Computed values

According to GGA-PBE, rutile WO2 (#136) has a V/N of 11.2 Å3/atom. Measurements on WO2 (P21/c) find a volume of 11.09 Å³/atom (diffraction).

At the GGA-PBEsol level, Al4NPSb2 (#160) (lattice parameters set to Ga4NPSb2 values) shows a density of states within about 0.2 eV of the Fermi energy of 0.203 states/eV per atom.

At the MACE-MPA-0 (machine-learned potential) level, HgBiO2 (C2/m) (remark: doubtful: it includes the strain energy of another functional's geometry) shows a relative energy E_rel (reference: P63/mmc structure) of -109.8 meV/atom.

According to DFT-LDA, Hf3Cu4Ge2 (#189) has a V/N of 14.7 Å3/atom.

At the rSCAN level, SrYPt4C4 (#22) (remark: doubtful: it includes the strain energy of another functional's geometry) shows an enthalpy of formation of 0.23 eV atom⁻¹.

According to r²SCAN, NiPdGeSi (#31) has a density of states within about 0.2 eV of the Fermi energy of 0.292 states/eV per atom.

At the GGA-PBE level, ordered Ga0.2Al0.8P0.2As0.8 (#160) (+2% biaxial (0001) strain at constant perpendicular cell length) shows a lowest zone-center optical phonon frequency (negative if imaginary) of 50.27 cm⁻¹.

At the GGA-PBE level, NbSi4C5 (#119) (uniaxial ε_[001] = +1%, ε_⊥ = 0) shows a mean distance to the closest neighbouring atom of 1.930 Å, a shortest Nb nearest-neighbour distance of 2.094 Å and a maximum first-shell bond length around niobium of 2.094 Å.

According to GGA-PBE, ε-FeSi-type NiSi has a bulk modulus B of 180 GPa. Experimentally, NiSi (P213) has a bulk modulus of 161 GPa (powder, diamond anvil cell XRD at room temperature).

At the HSE level, an isolated sheet of GeSb2Se2Te2 (remark: doubtful) shows a conduction band minimum below the vacuum level of 5.23 eV.

At the PET-OMat-S (machine-learned potential) level, ordered In0.75Ga0.25P (#215) (lattice parameters set to In3GaAs4 values) shows a bulk modulus B of 32 GPa.

According to PBE+D3(BJ), TiMo3S8 (#187) (remark: doubtful: the average over energy may be far from the value at the Fermi level itself, and can even change the other way) has a density of states within about 0.4 eV of the Fermi energy of 0.135 states/eV per atom.

At the GGA-PBE level, Sr2MgReO6 (#225) (remark: doubtful) shows a maximum site-projected spin moment of 0.418 μB.

According to GGA-PBEsol, GaLuO3 (Imm2) has a lowest zone-center optical phonon frequency (negative if imaginary) of -108.5 cm⁻¹.

At the r²SCAN level, CuPt-ordered In2AsSb (R3m) shows a ρ of 5.557 g/cm3, a mean distance to the closest neighbouring atom of 2.697 Å, a lattice parameter a of 4.481 Å, a c-axis lattice parameter of 21.98 Å and a minimum In–neighbor distance d_min of 2.646 Å.

At the PBE+D3(BJ) level, ordered AlP0.75As0.25 (#160) shows an elastic modulus C13 of 42.82 GPa, an elastic modulus C33 of 165.9 GPa, an elastic modulus C44 of 41.01 GPa, a Poisson's ratio from the Hill-averaged bulk and shear moduli of 0.265, a calculated Vickers hardness (empirical relation) of 7.054 GPa and a longitudinal wave velocity of the polycrystalline aggregate of 7.303 km/s.

According to PBE+rVV10L, Zn4SSe2Te (Pm) (remark: doubtful: it includes the strain energy of another functional's geometry) has an enthalpy of formation of -0.61 eV atom⁻¹.

According to HSE, PbCl2-type ThS2 has a theoretical bandgap energy of 1.86 eV.

According to GGA-PBE, GeSb2Se4 (I-4m2) (at 2 GPa) has a theoretical bandgap energy of 0.00 eV.

At the r²SCAN level, Ti9Nb (P-6m2) shows a lattice parameter a of 2.928 Å, a c-axis lattice parameter of 23.45 Å, a ρ of 4.994 g/cm3, a mean distance to the closest neighbouring atom of 2.867 Å, a shortest Nb nearest-neighbour distance of 2.928 Å and a maximum first-shell bond length around niobium of 2.970 Å.

According to PBE+D3(BJ), GaBNP (#187) (under biaxial strain of +0.5% in the (0001) plane) has a (0001) out-of-plane strain of -0.256 %.

According to GGA-PBEsol, ordered Mg0.5Zn0.5O (#156) (ordered P3m1 structure with 25% unlike-atom pairs) has a lattice parameter a of 3.264 Å, a c-axis lattice parameter of 10.29 Å, a ρ of 4.258 g/cm3 and a mean distance to the closest neighbouring atom of 1.973 Å.

According to GGA-PBE, Rb4RhAuC4 (P-3m1) has a V/N of 27.8 Å3/atom.

According to PET-OMat-S (machine-learned potential), ordered Ta0.5Nb0.5C (#25) has a bulk modulus B of 269 GPa.

At the SevenNet-0 (machine-learned potential) level, Gd2AuSb4 (#115) shows a lowest zone-center optical phonon frequency (negative if imaginary) of 28.39 cm⁻¹.

At the GGA-PBEsol level, an isolated sheet of SnO (uniaxial ΔL/L_0 = +2.4% along the in-plane direction orthogonal to a shortest lattice vector) shows a theoretical lowest direct bandgap of 3.253 eV.

According to r²SCAN, ordered ZrSi0.5Ge0.5O4 (#8) has a V/N of 12.6 Å3/atom.

According to PET-OMat-S (machine-learned potential), Ba2AlTaO6 (#123) has a G_H of 100.7 GPa, a Young's modulus (Voigt–Reuss–Hill average) of 247.7 GPa, an elastic modulus C11 of 297.0 GPa, an elastic modulus C12 of 94.99 GPa, an elastic modulus C13 of 104.5 GPa and an elastic modulus C33 of 196.8 GPa.

At the r²SCAN level, Co5Cu (#189) shows a magnetic moment per atom of 1.45 μB per atom.

According to GGA-PBEsol, NaLaAlTaO6 (#216) has an enthalpy of formation of -3.05 eV atom⁻¹.

According to SevenNet-l3i5 (machine-learned potential), Zr3NbO8 (Pmmm) has a V/N of 11.2 Å3/atom.

According to MACE-MPA-0 (machine-learned potential), TaNbS5 (#11) (remark: doubtful: it relaxed to a cell whose proportions differ from the given one's by over 8%; without LO-TO splitting) has an ω_max(Γ) of 513 cm⁻¹.